Computed values

We ran r²SCAN+SOC on tetragonal PtCs<sub>2</sub>ClF<sub>5</sub> [I4mm] and found that its calculated E<sub>gap</sub> is 2.63 eV. When the (11-20) surface of BaMgC2O6 [R-3m] (5.1 Å film) is calculated with PBE+D3(BJ), the electron affinity (EA) is 2.41 eV. When orthorhombic NiPdPtFe<sub>3</sub> [Amm2] is calculated with PBEsol, the lattice parameter a is 3.686 Å, the b lattice parameter is 3.698 Å, the lattice parameter c is 10.99 Å, the D<sub>calc</sub> is 11.70 g/cm³, the average nearest-neighbor distance ⟨d<sub>NN</sub>⟩ is 2.556 Å and the shortest interatomic distance is 2.551 Å. Measurements on Bi2Se2Te (alloy, R-3m) find a band gap of 0.25 eV (ARPES at 10-80 K). We ran PBE on skippenite (Bi2Se2Te) [R-3m] and found that its calculated minimum direct band gap is 0.700 eV. We ran r²SCAN on a freestanding sheet of Al<sub>3</sub>BN<sub>4</sub> and found that its electron affinity (EA) is 2.06 eV. We ran PBEsol on the (111) face of delta′-Al<sub>3</sub>Li [Pm-3m] (t<sub>film</sub> = 9.3 Å) and found that its WF is 4.06 eV. When substitutional cobalt on the nickel site (14-fold site) in cubic Ni<sub>20</sub>Mg<sub>3</sub>B<sub>6</sub> [Fm-3m] (1-in-20 replacement) is calculated with PBEsol, the total spin moment per cell is 1.611 μB and the maximum spin magnetic moment on a single atom is 1.056 μB. We ran PBEsol on substitutional lanthanum on the tantalum site in orthorhombic IrTaO<sub>4</sub> [Pmn2<sub>1</sub>] (1-in-4 replacement) and found that its lattice parameter a is 3.208 Å, its b lattice parameter is 9.449 Å, its lattice parameter c is 4.684 Å, its ⟨d⟩ from the doped site to its 6 NNs is 2.347 Å and its atomic volume change ΔΩ/Ω<sub>0</sub> is 5.663 %. Measurements on AlN (wurtzite, P63mc) find an electron affinity of 1.9 eV (298 K). We ran HSE06@PBE on the (001) face of B1 aluminium nitride (t<sub>film</sub> = 10.1 Å) and found that its electron affinity (EA) is 1.16 eV. When trigonal KNaO3Te [P3, No. 143] is calculated with PBE (remark: doubtful: it includes the strain energy of another functional's geometry), the ΔH<sub>mix</sub> relative to K<sub>2</sub>TeO<sub>3</sub> (P-3) and Na<sub>2</sub>TeO<sub>3</sub> (P-3) is 18.59 meV per atom. When tetragonal Si<sub>2</sub>GeC [P-4m2] is calculated with PBE (remark: doubtful: it includes the strain energy of another functional's geometry), the ΔH<sub>mix</sub> relative to SiC (F-43m) and SiGe (F-43m) is 429.4 meV per atom. When tetragonal Pb<sub>5</sub>SnLa<sub>8</sub> [I-4] is calculated with WC, the average DOS within approximately ±0.4 eV of the Fermi level is 0.701 states/eV per atom and the ΔH<sub>mix</sub> relative to La<sub>4</sub>Pb<sub>3</sub> (I-43d) and La<sub>4</sub>Sn<sub>3</sub> (I-43d) is 0.003 meV per atom. We ran PBE on the (110) face of monoclinic Re<sub>2</sub>W<sub>5</sub> [C2/m] (t<sub>film</sub> = 12.9 Å) (remark: doubtful: it includes the strain energy of another functional's geometry) and found that its γ<sub>surf</sub> is 3.33 J/m². We ran LDA on the (100) surface of Ti2Mo2CN3 [Imm2] (5.7 Å film) and found that its average DOS within approximately ±0.2 eV of the Fermi level is 0.388 states/eV per atom. When rhombohedral BiRh<sub>4</sub>ZrLi<sub>2</sub> [R-3m] is calculated with PBE, the lattice parameter a is 4.455 Å and the lattice parameter c is 21.86 Å. When substitutional niobium on the molybdenum site in orthorhombic ordered W<sub>0.5</sub>Mo<sub>0.5</sub>O<sub>3</sub> [Amm2] (1-in-4 replacement) is calculated with PBE, the substitution energy E<sub>sub</sub> is -0.64 eV. When the (100) surface of ZrGa3 [I4/mmm] (3.9 Å film) is calculated with PBE, the WF is 3.87 eV. When substitutional oxygen on the nitrogen site in tetragonal Ti<sub>2</sub>CN [I4<sub>1</sub>/amd] (1-in-8 replacement) is calculated with r²SCAN, the average DOS within approximately ±0.4 eV of the Fermi level is 0.296 states/eV per atom. We ran LDA on a freestanding sheet of trigonal antimony(III) iodide (1 ML) and found that its m<sub>e</sub>* is 0.32 m0. We ran PBE on the (001) surface of SiSn [Pmma] (6.0 Å film, hydrogen-capped) and found that its electron affinity (EA) is 3.83 eV. We ran PW91 on the (001) surface of LiAlO2 [P41212] (4.7 Å film) and found that its IP is 6.15 eV. We ran r²SCAN on the (010) surface of TaVO5 [P21/m] (9.3 Å film) and found that its average nearest-neighbor distance ⟨d<sub>NN</sub>⟩ is 1.775 Å, its height difference between the highest and lowest nuclei in the film is 8.492 Å and its shortest interatomic distance is 1.579 Å. Experimentally, NiSi2 (Fm-3m) has a work function of 5.03 eV. We ran LDA on the (111) face of CaF2-type nickel disilicide (t<sub>film</sub> = 6.3 Å) and found that its WF is 4.76 eV. As measured, ZrO2 (phase not stated) has an electron affinity of 2.07 eV. We ran PBE on the (110) face of anatase-type zirconium(IV) oxide (t<sub>film</sub> = 4.2 Å) and found that its electron affinity (EA) is 2.57 eV.